We ran DFT (PBEsol) on TiMnZnPb (Pmm2) and found that its computed band gap Eg is 0.00 eV. When a (111) film of ThTl3 (about 11 Å thick, with Y for the outermost Th) is calculated with r²SCAN+SOC, the computed band gap Eg is 0.00 eV. We ran HSE06@PBE on the (101̄0) surface plane of greenockite (CdS) (7.3 Å slab) and found that its computed band gap Eg is 2.47 eV. Experiment gives bulk CdS (wurtzite, P63mc) a band gap of 2.45 eV. When In6Ga4P6Sb3As (Pm) is calculated with DFT (PBE), the computed band gap Eg is 0.00 eV. We ran DFT (PBE) on the (010) surface plane of Al₄P₂AsSb (Cm) (6.1 Å slab) and found that its computed band gap Eg is 0.21 eV. We ran DFT (PBEsol) on the (100) surface plane of Al₃As₂Sb (Imm2) (8.3 Å slab) (remark: doubtful: the k-points may have missed a band edge, or a crossing of bands) and found that its computed band gap Eg is 0.97 eV. When a slab cut parallel to the (100) plane of In₃PAsSb (film thickness ca. 9 Å, Miller indices {100} in the underlying tetragonal lattice, N substitution at the outermost As positions) is calculated with SCAN, the computed band gap Eg is 0.00 eV. We ran HSE06@PBE on the (110) surface plane of Cs₂Au₂Br₃Cl₃ (Fmm2) (12.0 Å slab) (remark: doubtful: the k-mesh, or the interpolation on it, may be too coarse) and found that its computed band gap Eg is 2.05 eV. We ran DFT (r2SCAN) on the (100) surface plane of Ga₃As₂P (I4̄m2) (6.0 Å slab) and found that its computed band gap Eg is 0.52 eV. We ran DFT-LDA on the (100) surface of Pd2SnGe (Pmn21) (5.3 Å film) and found that its computed band gap Eg is 0.00 eV. We ran PBE+D3(BJ) on a freestanding sheet of YLuCl₆ (C2) (4L) and found that its computed band gap Eg is 4.73 eV. We ran HSEsol on InN (F4̄3m) and found that its computed band gap Eg is 0.49 eV. Experiment gives it a band gap of 0.61 eV (zincblende, direct). When PtPdAlZn (Fmmm) is calculated with DFT (PBE), the computed band gap Eg is 0.00 eV. When ordered Cd₀.₅Zn₀.₅ (Pm3̄m) is calculated with DFT (PBE), the computed band gap Eg is 0.00 eV. We ran DFT (r2SCAN) on the (110) surface of Ge (Ia-3) (4.9 Å film, hydrogen-capped) and found that its computed band gap Eg is 1.71 eV. When MgCaO₂ (R3̄m) is calculated with PBE+D3(BJ), the computed band gap Eg is 4.45 eV. We ran DFT (PBEsol) on the (100) surface plane of Li₂Sr₂CTe (Pmn2₁) (4.1 Å slab) (remark: doubtful: the gap is so narrow that the bands may be crossed or inverted) and found that its computed band gap Eg is 0.07 eV. When ordered LiBr₀.₅Cl₀.₅ (P4/mmm) is calculated with DFT (PBEsol), the computed band gap Eg is 5.54 eV. We ran DFT (PBEsol) on the (101̄0) surface plane of LuF₃ (P3̄m1) (16.5 Å slab) (remark: doubtful) and found that its computed band gap Eg is 7.06 eV. We ran DFT (PBE) on FeMo₂Ni₂ (C2/m) (remark: not the ground state) and found that its computed band gap Eg is 0.00 eV. When the (110) surface of TiMoSi4 (F222) (8.1 Å film) is calculated with DFT-LDA, the computed band gap Eg is 0.00 eV. We ran DFT-LDA on a freestanding sheet of Bi₂Te₃ (R3̄m) (2L) and found that its computed band gap Eg is 0.50 eV. Experimentally, Bi2Te3 (rhombohedral tetradymite, R-3m) has a band gap of 0.14 eV (film, 10 layers, 300 K, ARPES). When the (010) surface of Ga3AlAs3Sb (Cm) (4.1 Å film) is calculated with HSE06@PBE, the computed band gap Eg is 2.13 eV. We ran DFT (PBEsol) on the (10-10) surface of Au2CuSn3 (P-3m1) (3.7 Å film) and found that its computed band gap Eg is 0.00 eV. We ran DFT (r2SCAN) on a sheet of Ge3H (with Br for the outermost H) and found that its computed band gap Eg is 0.58 eV. We ran DFT (PBEsol) on the (11-20) surface of Ag2BrI (R3m) (8.9 Å film) and found that its computed band gap Eg is 1.70 eV. We ran DFT (PBEsol) on the (010) surface plane of monoclinic LaNbO₄ (11.4 Å slab) and found that its computed band gap Eg is 3.64 eV. In experiments on LaNbO4 (C2/c), the optical gap is 4.35 eV (from a fit that allows for excitons, at an unstated temperature, by diffuse reflectance, on a powder). When MgSn5O6 (Pm) is calculated with DFT-LDA, the computed band gap Eg is 0.58 eV. We ran DFT (PBEsol) on a (100) film of HfTiSi2 (about 7 Å thick (on the ordered crystal's own axes), with Ta for the outermost Ti) and found that its computed band gap Eg is 0.00 eV. We ran DFT (r2SCAN) on RuCoCu2 (P3m1) and found that its computed band gap Eg is 0.00 eV. We ran PBE0@PBE on a freestanding sheet of ZrSn₃S₈ (C2/m) (2L) and found that its computed band gap Eg is 2.47 eV. When a sheet of InGaSe2 (R3m) (1 layer) is calculated with PBE0@PBE, the computed band gap Eg is 3.02 eV.